Formula & Symmetry & Case & Method & Remark & Calculated band gap [eV] & experimental value \\
\hline
KAs$_3$ & I4/mcm & - & DFT-HSE06 & - & 0.00 & - \\
rock-salt LaN & Fm-3m & - & GW (G₀W₀@HSE06) & - & 0.54 & - \\
Pt$_5$SiP & P4/mmm & - & HSEsol & - & 0.00 & - \\
In3Sb2 & P-3m1 & - & HSE03 & - & 0.00 & - \\
In2Al2AsN3 & P3m1 & - & rev-vdW-DF2 & - & 0.00 & - \\
CaSiO3 & P212121 & - & TASK & - & 7.66 & - \\
AlInScN$_3$ & P3m1 & -0.75% uniaxial strain along [1-100] & HSE12 & - & 3.23 & - \\
SnInCu & P6$_3$mc & - & HISS & - & 0.00 & - \\
h-BN & P63/mmc & -2.4% biaxial strain in the (0001) plane & LDA (VWN) & - & 4.10 & unstrained BN (hexagonal, P63/mmc): band gap = 6.5 eV (approximate) \\
Sn$_3$IrCa & I4mm & - & DFT-HSE06 & - & 0.00 & - \\
Au$_2$Sb & Fm$\bar{3}$m & - & r²SCAN+D3(BJ)-ATM & - & 0.00 & - \\
In$_2$CaAs$_2$ & R$\bar{3}$m & - & DFT-HSE06 & - & 0.37 & - \\
Ni$_7$Ge & Fm$\bar{3}$m & - & optB88-vdW & - & 0.00 & - \\
molybdenum diphosphide & C2/m & at 12 GPa & DFT-PBEsol & - & 0.00 & MoP2 (orthorhombic Cmc21) at ambient pressure: band gap = 0 eV (metallic, no gap) \\
AuLuGe & P6$_3$mc & -2% uniaxial strain along [1-100] & DFT-HSE06 & - & 0.00 & - \\
BeMg$_4$Se$_2$Te$_3$ & Imm2 & - & HSEsol & - & 2.75 & - \\
zinc-blende InP & F-43m & - & r²SCAN50 & - & 3.73 & band gap = 1.34 eV (zincblende, 300 K, direct) \\
BiZnCu & F$\bar{4}$3m & on the lattice of CuSnBi & TASK & - & 0.00 & - \\
ordered Mo$_{0.5}$W$_{0.5}$Ge$_2$ & Cmmm & - & DFT-HSE06 & - & 0.00 & - \\
Mg2TaN3 & Cmc21 & - & DFT-HSE06 & - & 4.17 & - \\
NiMnTe$_4$ & P2/m & - & rVV10 & - & 0.00 & - \\
B$_2$PAs & P$\bar{4}$m2 & +4.5% shear strain between [100] and [001] & DFT (LDA) & - & 0.67 & - \\
Hg$_2$Cd$_2$Mg$_2$TeS$_5$ & C2 & -1.5% uniaxial strain along [010] & DFT-HSE06 & - & 1.64 & - \\
Ca10MgCd & I4/mmm & - & HSEsol & - & 0.00 & - \\
ordered Mg$_{0.75}$Hg$_{0.25}$O & Pmmm & - & SCAN0 & - & 2.29 & - \\
Be2CdZn2Se5 & R3m & - & DD-r²SCANH & - & 2.91 & - \\
SnSi2Ge3 & I-4m2 & - & DFT-PBEsol & doubtful: the gap is so narrow that the bands may be crossed or inverted & 0.13 & - \\
cadmium chloride & P3m1 & - & DD-r²SCANH & - & 6.54 & CdCl2 (phase not stated): band gap = 6.7 eV (35 K, approximate, onset of interband transition above exciton peak, reflectance) \\
Ba4H4ICl3 & I4mm & - & DFT-HSE06 & - & 4.32 & - \\
ZnCuMg$_6$ & I4/mmm & - & optB88-vdW & - & 0.00 & - \\
TlRbSe & R3m & on the lattice of RbTlS & DFT-HSE06 & - & 1.95 & - \\
K$_3$BAsP & Cc & - & DFT-PBEsol & - & 1.55 & - \\